LaCu2 (P6/mmm): theory against experiment

Lattice constant c. In the lab it is 3.807 Å (AlB2 type, X-ray powder diffraction). Calculations give 3.846 Å with DFT (PBE), 3.856 Å with SCAN, 3.833 Å with optB88-vdW, 3.861 Å with r2SCANh, 3.854 Å with hybrid DFT (HSE06), 3.645 Å with HSE06+D3, 3.804 Å with vdW-DF3-opt2, 3.936 Å with B3LYP, 3.806 Å with r2SCAN+D3, 3.749 Å with DFT (PBEsol), 3.868 Å with DFT (r2SCAN), 3.854 Å with PBE0, 3.905 Å with RPBE and 3.732 Å with DFT (LDA).

Lattice constant a. Measurements give 4.346 Å (300 K, powder X-ray diffraction). Calculations give 4.273 Å with DFT (PBEsol), 4.364 Å with PBE0, 4.212 Å with DFT (LDA), 4.279 Å with SCAN, 4.273 Å with MS2, 4.279 Å with r2SCAN+D3, 4.296 Å with PBE+D3, 4.309 Å with HSEsol, 4.315 Å with rev-vdW-DF2, 4.367 Å with hybrid DFT (HSE06), 4.287 Å with r2SCAN+D4, 4.404 Å with BEEF-vdW, 4.343 Å with DFT (PBE) and 4.309 Å with optB86b-vdW.

Volume. Experiment gives 20.76 Å³/atom (diffraction) and 20.81 Å³/atom (diffraction). Calculations give 21 Å³/atom with r2SCAN0, 19.8 Å³/atom with DFT (PBEsol), 20.59 Å³/atom with PET-OMATPES (a learned potential that was trained on r2SCAN), at its own relaxed structure and not DFT's, 19.18 Å³/atom with DFT (LDA), 21.21 Å³/atom with hybrid DFT (HSE06), 20.98 Å³/atom with DFT (PBE), 20.4 Å³/atom with PET-MAD-S 1.6 (machine-learned potential), 20.28 Å³/atom with r2SCAN+rVV10, 21.55 Å³/atom with revPBE, 19.82 Å³/atom with PBE+D3(BJ), 20.49 Å³/atom with rev-vdW-DF2, 21.1 Å³/atom with MACE-MPA-0 (a learned potential that was trained on PBE), at its own relaxed structure and not DFT's, 20.71 Å³/atom with PET-OMat (a learned potential that was trained on PBE), at its own relaxed structure and not DFT's and 22.27 Å³/atom with BLYP.